Formula  Space group  Functional  Volume [Å^3/atom]  observed
Ge1 O8 Si2 Sn1  P1  DFT (PBEsol)  17  -
Cd1 Fe1 O2  I4₁22  PET-OMat-S (machine-learned potential)  15  -
Ti3MoN2  Imm2  SevenNet-l3i5 (machine-learned potential)  12  -
Ge4 O16 Si2 Sn1 Ti1  Pmm2  DFT (r2SCAN)  9  -
permingeatite (Cu₃SbSe₄)  -  MACE-MPA-0 (machine-learned potential)  24  volume 22.59 Å³/atom (diffraction)
antifluorite dilithium selenide  Fm3̄m  DFT (PBEsol)  18  volume 18.05 Å³/atom (diffraction)
δ′-dititanium nitride  -  SevenNet-l3i5 (machine-learned potential)  13  volume 12.58 Å³/atom (diffraction)
N5 Nb1 Ta2  Cmc2₁  MACE-MPA-0 (machine-learned potential)  13  -
Y3AsP2  Immm  DFT (PBEsol)  23  -
Cd1 Hg1 Se1 Te1  P3m1  DFT (r2SCAN)  32  -
La1 Pd3 Pt2  P6/mmm  DFT (PBEsol)  18  -
Cd1 Mg1 Se2 Te2 Zn2  Cmm2  PET-OMAD-S+D3(BJ) (machine-learned potential)  27  -
NaCrSe2  R-3m  DFT (PBEsol)  20  volume 20.34 Å³/atom (4 K, diffraction)
C3 Si1  Cc  DFT (r2SCAN)  7  -
Cd2 S1 Se1  Pmn2₁  DFT (r2SCAN)  27  -
Ga5P2As3  Imm2  DFT (PBEsol)  22  -